Simulation summary

GeSc4Te7 (space group P-3m1) by rev-vdW-DF2 → formation energy from the elements -1.00 eV/atom
cubic HfO₆PbSrTi (space group F-43m, #216), at the lattice parameters of BaSrHfTiO₆ by DFT (PBE) → mean nearest-neighbour (NN) spacing 2.178 angstrom, mean distance d_avg of the 12 nearest atoms from the Pb site 2.884 angstrom
trigonal Au₂Li (space group P-3m1, #164) by DFT (PBEsol) → DOS near EF (about ±0.2 eV) 0.253 states/eV per atom, ⟨vF⟩ 11.93 10⁵ m/s
cubic Br₃ClCu₄ (space group Pm-3m, #221) by r2SCAN meta-GGA → volume per atom 18.5 A^3/atom
rhombohedral SbScSe₃ (space group R3m, #160) by PBE+D3(BJ) → volume per atom 24.7 A^3/atom
PbSnO3 (space group I4/m), -3% biaxial strain in the (001) plane, other dimensions held by DFT (PBEsol) → computed minimum vertical band gap 1.728 eV [measured: unstrained PbSnO3 (Fd-3m): band gap 2.8 eV (powder, UV-vis diffuse reflectance)]
GaB5N3Sb3 (space group P3m1), at 4.5 GPa by r2SCAN+rVV10 → volume per atom 11.8 A^3/atom
trigonal GaIn₂P₃ (space group P3m1, #156), at the lattice parameters of In₂GaAs₃ by DFT (PBEsol) (remark: doubtful: the gap is so narrow that the bands may be crossed or inverted) → computed bandgap 0.04 eV
Mg3Cd2ZnSe6 (space group P1), Cm order with 50% unlike pairs by SevenNet-0+D3(BJ) (machine-learned potential) → ΔE relative to the Cm ordered structure (40% unlike pairs) -3.013 meV per atom
B2 PtTi by EAM (force field) (remark: without LO-TO splitting) → highest phonon wavenumber at q = 0 (without LO–TO splitting) 204 cm^-1
trigonal selenium by PET-MAD-S 1.6+D3(BJ) (machine-learned potential) (remark: doubtful: it relaxed to a cell whose proportions differ from the given one's by over 8%) → volume per atom 27.5 A^3/atom [measured: volume 26.10 Å³/atom (diffraction)]
tetragonal tungsten trisulphide (WS₃) (space group P4/ncc, #130) by PET-OMat-S (machine-learned potential) (remark: doubtful: it relaxed to a cell whose proportions differ from the given one's by over 8%) → volume per atom 27.9 A^3/atom